First-principles data

Calculations on trigonal InGa2NAs2 [#156] with SevenNet-l3i5 (machine-learned potential) yield a volume of 21.1 Å3/atom.

With DFT-PBEsol, we obtain for tetragonal Bi2O2Se (bismuth oxyselenide) [#139] (under biaxial strain of +1.6% in the (110) plane) a volume of 18.7 Å3/atom. Experimentally, unstrained Bi2O2Se (I4/mmm) has a volume of 18.49 Å³/atom (diffraction).

With DFT-r2SCAN, we obtain for CaC2-type yttrium dicarbide a volume of 13.9 Å3/atom. Experiment gives it a volume of 13.95 Å³/atom (diffraction).

With DFT-PBEsol, we obtain for cubic Hf3N4 (trihafnium tetranitride) [#227] a volume of 12.9 Å3/atom. Measurements on Hf3N4 (I-43d) find a volume of 10.75 Å³/atom (diffraction).

Calculations on tetragonal SrTi2SnO6 [#123] (under 3 GPa) with DFT-r2SCAN yield a volume of 11.8 Å3/atom.

With DFT-PBE, we obtain for SnHfO3 [Pm-3m] (at 12 GPa) a volume of 13.5 Å3/atom.

Calculations on ZrO2 [I4/m] with SevenNet-0 (machine-learned potential) yield a volume of 15.3 Å3/atom. Experiment gives ZrO2 (P21/c) a volume of 11.73 Å³/atom (298 K, diffraction).

With MACE-MPA-0+D3(BJ) (machine-learned potential), we obtain for monoclinic ordered Ge0.75Si0.25O2 [#12] a volume of 9.1 Å3/atom.

With DFT-r2SCAN, we obtain for ZnSnO3 [C2/m] a volume of 12.2 Å3/atom.

With SevenNet-l3i5 (machine-learned potential), we obtain for orthorhombic Mn3AuZn4 [#65] a volume of 14.6 Å3/atom.

With PET-MAD-S 1.6 (machine-learned potential), we obtain for monoclinic Ti3MoSi3Ge [#6] (under biaxial strain of +2% in the (001) plane) a volume of 15.5 Å3/atom.

Calculations on Mn3Cu3ZnAl5 [P4mm] (+0.8% uniaxial strain along [100]) with DFT-PBEsol yield a volume of 12.7 Å3/atom.

With PET-OMat-S (machine-learned potential), we obtain for orthorhombic V6O7F5 [#38] (ordered Amm2 structure with 62% unlike-atom pairs) a volume of 11.5 Å3/atom.

With DFT-PBEsol, we obtain for monoclinic Ga3P2As [#8] (Cm atomic arrangement) a volume of 20.9 Å3/atom.

With DFT (LDA), we obtain for trigonal PSe [#164] (uniaxial strain ∥ [11-20]: +1.5%) a volume of 19.1 Å3/atom.

With SevenNet-0 (machine-learned potential), we obtain for TiRuO4 [P-421m] (+1% uniaxial strain along [001]) a volume of 10.9 Å3/atom.

Calculations on tetragonal InBi (indium monobismuthide) [#129] with DFT (LDA) yield a volume of 28.4 Å3/atom. Experimentally, it has a volume of 29.88 Å³/atom (diffraction).

With rVV10, we obtain for Ge2Sc2Te5 [P-3m1] (+2.4% biaxial strain in the (0001) plane) a volume of 30.6 Å3/atom.

Calculations on cubic Sr2ZnWO6 (strontium zinc tungstate) [#225] (under 2 GPa) with r²SCAN+rVV10 yield a volume of 12.4 Å3/atom. In experiments on Sr2ZnWO6 (Fm-3m) at ambient pressure, the volume is 12.59 Å³/atom (diffraction).

With PBE+D3(BJ), we obtain for Ga3SeS2 [C2/m] (+1.6% biaxial strain in the (010) plane) a volume of 23.2 Å3/atom.

With PET-OMAD-S+D3(BJ) (machine-learned potential), we obtain for orthorhombic InGa2PAs2 [#44] (under biaxial strain of -3% in the (001) plane) a volume of 22.2 Å3/atom.

With PBE+D3(BJ), we obtain for orthorhombic InB3N4 [#44] a volume of 11.5 Å3/atom.

Calculations on TiNbAlC [P-3m1] (+1.5% biaxial strain in the (0001) plane) with PET-MAD-S 1.6 (machine-learned potential) yield a volume of 14.5 Å3/atom.

With PET-MAD-S 1.6 (machine-learned potential), we obtain for scheelite-type silver(I) perrhenate a volume of 14.0 Å3/atom. When it is measured, the volume is 14.18 Å³/atom (297 K, diffraction).

With PBE+D3(BJ), we obtain for trigonal ordered ReS1.5Se0.5 [#156] a volume of 17.3 Å3/atom.

With DFT (LDA), we obtain for aurivilliusite (Hg2OI) a volume of 24.2 Å3/atom. As measured, Hg2OI (C2/c) has a volume of 25.21 Å³/atom (diffraction).

Calculations on cubic Mo2Co [#225] (under 4 GPa) with EAM (force field) yield a volume of 16.7 Å3/atom.

With MACE-MPA-0 (machine-learned potential), we obtain for PtAgAu2 [P2/m] a volume of 17.3 Å3/atom.

Calculations on orthorhombic ordered NaTa0.5Nb0.5O3 [#25] (under 6 GPa) with SevenNet-0 (machine-learned potential) yield a volume of 12.4 Å3/atom.

With DFT-PBEsol, we obtain for Ti3NbCo8 [P-4m2] (+2% uniaxial strain along [110]) a volume of 11.9 Å3/atom.

With DFT-PBEsol, we obtain for L10 platinum manganese (under biaxial strain of +2% in the (001) plane) (remark: doubtful: the run may have ended in a false, metastable or unconverged electronic or spin state) a volume of 14.1 Å3/atom. In the lab, unstrained MnPt (P4/mmm) shows a volume of 14.66 Å³/atom (diffraction).

With PET-MAD-S 1.6 (machine-learned potential), we obtain for tetragonal Ruddlesden-Popper Sr3Hf2O7 (under 5 GPa) a volume of 14.2 Å3/atom.